Calculated properties

titanium nickelide (P-6m2) (lattice fixed to that of TiCu) was studied in GGA-PBE, where its calculated band gap equals 0.00 eV. In experiments on unstrained TiNi (austenite, Pm-3m), the band gap is 0 eV (metallic, no gap).
YSn<sub>3</sub> (Fm-3m) (P = 1 GPa) was studied in r²SCAN+D3(BJ)+SOC, where its density of states within about 0.2 eV of the Fermi energy equals 0.661 states/eV per atom and its ⟨v<sub>F</sub>⟩ equals 6.212 10⁵ m/s.
diarsenic tritelluride (C2/m) was studied in PET-MAD-S 1.6+D3(BJ) (machine-learned potential), where its softest optical mode frequency at q = 0 (negative if unstable) equals 35.65 1/cm.
FeCo<sub>2</sub>Ni (P4/mmm) was studied in EAM (force field), where its volume per atom equals 11.2 Å^3/atom.
LaGa2 (P6/mmm) was studied in PBE+D3, where its volume per atom equals 23.6 Å^3/atom. Experimentally, it has a volume of 23.72 Å³/atom (293 K, diffraction).
siderite (iron(II) carbonate) (under biaxial strain of +2% in the (11-20) plane, other dimensions fixed) was studied in GGA-PBEsol, where its density of states within about 0.2 eV of the Fermi energy equals 0.893 states/eV per atom, its spin polarization P close to the Fermi level equals -100 %, its max. atomic spin moment m<sub>s</sub> equals 3.389 μB, its E<sub>strain</sub> equals 5.901 meV per atom and its avg. in-plane stress (+ = tension) equals 4.689 GPa. When unstrained FeCO3 (calcite type, R-3c) is measured, the ordered moment is 5 μB (for Fe, neutron diffraction).
MoSi2-type Au<sub>2</sub>Al (I4/mmm) was studied in AM05, where its enthalpy of formation equals -0.35 eV per atom. In experiments on Au2Al (γ), the formation enthalpy is -104.7 kJ/mol.
AuAgGa<sub>4</sub> (Pmn2<sub>1</sub>) was studied in PET-OMAD-S (machine-learned potential) (remark: doubtful: it relaxed to a cell whose proportions differ from the given one's by over 8%), where its Voigt–Reuss–Hill shear modulus equals 14.25 GPa, its Hill-averaged Young's modulus equals 40.21 GPa, its Poisson's ratio (Hill) equals 0.410, its polycrystalline longitudinal sound velocity equals 3.178 km s⁻¹, its speed of sound (shear waves, polycrystal) equals 1.238 km s⁻¹ and its Debye temperature from elastic constants equals 161.4 K.
HfPtS<sub>4</sub> (P2/m) (under biaxial strain of +1.5% in the (100) plane, other dimensions fixed) was studied in PET-MAD-S 1.6+D3(BJ) (machine-learned potential), where its E<sub>strain</sub> equals 4.322 meV per atom and its avg. in-plane stress (+ = tension) equals 2.177 GPa.
Within r²SCAN, Ca<sub>2</sub>VTaO<sub>6</sub> (P2<sub>1</sub>/m) is found to have a total magnetic moment per atom of 0.00 μB/atom.
Within PET-MAD-S 1.6 (machine-learned potential), Ba5Cl2Br8 (P4/n) is found to have a softest optical mode frequency at q = 0 (negative if unstable) of 38.15 1/cm.
Within PET-MAD-S 1.6 (machine-learned potential), Sn4SiGe3 (P3m1) (-1.5% biaxial strain in the (0001) plane) is found to have an E<sub>strain</sub> of 4.548 meV per atom and an avg. in-plane stress (+ = tension) of -1.726 GPa.
Within GGA-PBE, ordered W<sub>0.5</sub>Mo<sub>0.5</sub>N (P3m1) is found to have a unit-cell parameter a of 2.861 Å, a unit-cell edge length c of 11.52 Å, a theoretical density of 12.52 g/cc, an avg. NN distance r<sub>NN</sub> of 2.165 Å, a shortest N–neighbor distance in the first coordination shell of 2.138 Å and a longest N bond length in the first coordination shell of 2.257 Å.
CsCl-type TiZn was studied in GGA-PBEsol, where its theoretical density equals 6.326 g/cc, its avg. NN distance r<sub>NN</sub> equals 2.683 Å, its unit-cell parameter a equals 3.098 Å and its ⟨d⟩ from the Ti site to its 8 NNs equals 2.683 Å. When TiZn (Pm-3m) is measured, a = 3.146 Å (B2 (CsCl type)).
Within PBE+rVV10L, stannite CuZn<sub>2</sub>GaS<sub>4</sub> is found to have a calculated band gap of 1.35 eV.
Within GGA-PBEsol, Rh<sub>2</sub>Au<sub>2</sub>CSe (P4mm) (remark: doubtful: it includes the strain energy of another functional's geometry) is found to have an enthalpy of formation of 0.70 eV per atom.
KSbS<sub>2</sub> (C2/c) was studied in GGA-PBEsol, where its electron effective mass equals 0.44 m_e.
Within GGA-PBE, rock-salt titanium(III) nitride (Fm-3m) is found to have a density of states within about 0.2 eV of the Fermi energy of 0.423 states/eV per atom, a ⟨v<sub>F</sub>⟩ of 7.047 10⁵ m/s, a Voigt–Reuss–Hill shear modulus of 183.0 GPa, a Hill-averaged Young's modulus of 449.5 GPa, an elastic constant C<sub>11</sub> of 567.7 GPa and an elastic constant C<sub>12</sub> of 130.1 GPa. Measurements on it find a shear modulus of 192 GPa (cubic), a Young's modulus of 345 GPa, a C11 of 625 GPa (cubic) and a C12 of 165 GPa (cubic).
MnNiTi2O6 (R3) was studied in GGA-PBE, where its max. atomic spin moment m<sub>s</sub> equals 4.225 μB.
ordered AlP<sub>0.25</sub>As<sub>0.75</sub> (Amm2) (-2.4% equibiaxial strain in (001)) was studied in GGA-PBE, where its E<sub>strain</sub> equals 9.813 meV per atom and its avg. in-plane stress (+ = tension) equals -2.906 GPa.
ordered Mg<sub>0.4</sub>Zn<sub>0.6</sub>O (R3m) (P = 4.5 GPa) was studied in r²SCAN, where its calculated lowest direct band-gap energy E<sub>dir</sub> equals 1.915 eV. In the lab, Mg0.4Zn0.6O (alloy, wurtzite, P63mc) shows an optical gap of 4.35 eV (film, 298 K, direct-gap plot, excitonic edge, barrier layer, optical transmittance).
SrPbTi2O6 (P4/mmm) was studied in GGA-PBE (remark: doubtful), where its directionally averaged hole effective mass (harmonic mean) equals 1.465 m_e.
Within GFN1-xTB (tight binding), SnSi7C4Ge4 (P3m1) is found to have a softest optical mode frequency at q = 0 (negative if unstable) of 17.31 1/cm.
Within r²SCAN, TiMo<sub>4</sub>Cr<sub>3</sub>N<sub>8</sub> (P3m1) (-1.5% equibiaxial strain in (0001)) is found to have a calculated band gap of 0.00 eV.
Within DFT-LDA, Ga<sub>4</sub>TeSe<sub>2</sub>S (P3m1) (ordered P3m1 structure with 12% unlike-atom pairs) (remark: doubtful: it includes the strain energy of another functional's geometry) is found to have a total energy with respect to the P3m1 configuration with 25% unlike-atom pairs of -0.045 meV per atom.
Within rigid-ion Morse (force field), Zn2Sn3O8 (P63mc) is found to have a volume per atom of 12.0 Å^3/atom.
Within PBE+D3(BJ), MgCdSTe (P3m1) (+3% biaxial strain in the (0001) plane) is found to have a softest optical mode frequency at q = 0 (negative if unstable) of 37.20 1/cm.
Within vdW-DF, TaSi<sub>4</sub>C<sub>2</sub>Ge<sub>3</sub> (R3m) is found to have a density of states within about 0.2 eV of the Fermi energy of 0.340 states/eV per atom.
Zr2Mo5CrN8 (P2/m) was studied in GGA-PBEsol, where its volume per atom equals 10.1 Å^3/atom.
Within GGA-PBE, LaY<sub>5</sub>O<sub>9</sub> (Cm) is found to have a shortest La–neighbor distance in the first coordination shell of 2.316 Å and a longest La bond length in the first coordination shell of 2.823 Å.
FeNbTe3 (P21/m) (no spin) was studied in GGA-PBE (remark: doubtful: it includes the strain energy of another functional's geometry), where its E − E<sub>FM</sub> (reference started ferromagnetic) equals 485.4 meV per Fe atom.
Within GGA-PBEsol, MnFe<sub>2</sub>Co<sub>2</sub> (Imm2) (remark: doubtful) is found to have an enthalpy of formation of 0.04 eV per atom.